First-principles data

1. MnBi (P63/mmc), spins alternating (0001) planes: GGA-PBE calculated band gap 0.0 eV; vs expt.: MnBi (low-temperature phase, NiAs type, P63/mmc): band gap = 0 eV (metallic, no gap)
2. PtPdSe2S2, 2D sheet, +1.5% uniaxial strain along a shortest lattice vector, other dimensions held: r²SCAN calculated band gap 1.4 eV
3. open-framework Si (Si24) (Cmcm): GW (G0W0 from PBE) (remark: doubtful: the step to a band edge, which was taken from another method's bands, may not hold here) calculated band gap 1.0 eV; vs expt.: band gap = 1.35 eV (Si24, quasi-direct)
4. Ga4PAs2Sb (P1), P1 order with 80% unlike pairs: HSE06+D3(BJ) calculated band gap 1.2 eV
5. Pb3HfTi2O9 (Cmmm): PBE0 calculated band gap 4.0 eV
6. ordered Sn0.25Ge0.75S (Pm): GW (G0W0 from PBE) calculated band gap 1.3 eV; vs expt.: Sn0.25Ge0.75S (Pnma): band gap = 1.4 eV (nanostructure, diffuse reflectance)
7. AgBiCl4, 2D sheet: RPBE calculated band gap 1.9 eV
8. ordered MoS1.5Se0.5 (Pmm2), +1.2% biaxial strain in the (010) plane: PBE+D3(BJ) calculated band gap 0.6 eV; vs expt.: MoS1.5Se0.5 (alloy, P63/mmc): optical gap = 1.79 eV (1 layer, photoluminescence)
9. MgLaScO4 (I4mm), at 8 GPa: GW (G0W0 from PBE) calculated band gap 4.2 eV
10. ordered Cs0.5Rb0.5Br (R-3m): GGA-PBE calculated band gap 4.2 eV
11. SiO2 (I41/amd): HSE06@PBE calculated band gap 7.9 eV; vs expt.: SiO2 (α-quartz, P3121): band gap = 8.9 eV
12. Pb2LaNbO6 (Pmm2): GGA-PBEsol calculated band gap 1.8 eV
13. KMo2AgC2 (P-6m2), +1.5% uniaxial strain along [0001], other dimensions held: GGA-PBE calculated band gap 0.0 eV
14. SrZrI2 (P-3m1): GGA-PBE calculated band gap 0.0 eV
15. rhombohedral Bi (R-3m): WC calculated band gap 0.0 eV; vs expt.: smallest direct gap = 0.01 eV (semimetal, gap at L point, approximate)
16. ZrSSe (C2/m), +0.75% uniaxial strain along [010]: GLLB-SC calculated band gap 1.1 eV; vs expt.: unstrained ZrSSe (alloy, P-3m1): band gap = 1.32 eV (optical absorption)
17. BaPbAl4Te8 (P422): GGA-PBEsol calculated band gap 1.5 eV
18. KLi4NbO5 (P-1), +1.5% biaxial strain in the (001) plane: optB88-vdW calculated band gap 4.0 eV
19. ordered Ga0.5Al0.5Sb (C2/m), -1% biaxial strain in the (001) plane: revPBE calculated band gap 0.0 eV
20. ordered GaP0.5As0.5 (P3m1), +4.5% biaxial strain in the (0001) plane: GLLB-SC calculated band gap 0.9 eV; vs expt.: unstrained GaP0.5As0.5 (alloy, F-43m): band gap = 2.0 eV (300 K)
21. Sc2Ge2S5 (P-3m1): r2SCAN+rVV10 calculated band gap 1.1 eV
22. Si6C4SnGe (P1): GGA-PBEsol (remark: doubtful: it relaxed to a cell whose proportions differ from the given one's by over 8%) calculated band gap 0.0 eV
23. TaMo3S6Se2 (Pm), +2% biaxial strain in the (001) plane, other dimensions held: GGA-PBEsol calculated band gap 0.0 eV
24. Sc2InN3 (C2/m), C2/m order with 44% unlike pairs: LDA calculated band gap 1.1 eV